Computed values

Hf3CuAl3Si2 (P-62m) by hybrid DFT (HSE06) => theoretical band gap 0.0 eV
Au2AsPSe8 (P1) by HSE06+D3(BJ) => electron effective mass 0.48 m_e
K2LiTlI4 (P2/m) by DFT (PBEsol) => hole mass (harmonic mean over directions) 0.936 m_e, shear modulus (Hill average) 7.08 GPa, Young's modulus (Hill average) 18.43 GPa, Poisson's ratio (Hill average) 0.301, longitudinal speed of sound in a polycrystal 2.403 km/s
Ba4PtP (P2/m), +1% biaxial strain in the (010) plane, other dimensions held by DFT-LDA => density of states within about 0.2 eV of the Fermi level 0.702 states/eV per atom
BCl (P42/nmc), at 1.5 GPa by DFT-LDA => volume 17 Å³/atom [observed: BCl (P42/nmc) at ambient pressure: volume = 22.29 Å³/atom (diffraction)]
Cd7S4TeSe2 (Cm) by hybrid DFT (HSE06) => formation energy -0.7 eV/atom
Rb2Li2CaZnSe4 (C222) by MACE-MPA-0+D3(BJ) (machine-learned potential) (remark: without LO-TO splitting) => highest zone-center phonon 381 cm-1
ordered ZnS0.8Te0.2 (R3m) by Stillinger-Weber (force field) => elastic constant C44 25.10 GPa, Poisson's ratio (Hill average) 0.352, longitudinal speed of sound in a polycrystal 5.862 km/s, transverse speed of sound in a polycrystal 2.801 km/s, elastic Debye temperature 335.9 K
YSc2InN4 (Cmmm), +0.5% biaxial strain in the (001) plane by DFT (r2SCAN) => energy relative to the unstrained cell 0.689 meV/atom, mean in-plane stress, positive in tension 2.045 GPa
Ba3La (Pm-3m) by DFT (PBEsol) (remark: doubtful) => density of states within about 0.2 eV of the Fermi level 1.678 states/eV per atom
PtPdAgSb (F-43m) by SevenNet-0 (machine-learned potential) => formation energy -0.3 eV/atom
Na3La3S3Te2Se (Cm) by r²SCAN+SOC => hole mass (harmonic mean over directions) 0.837 m_e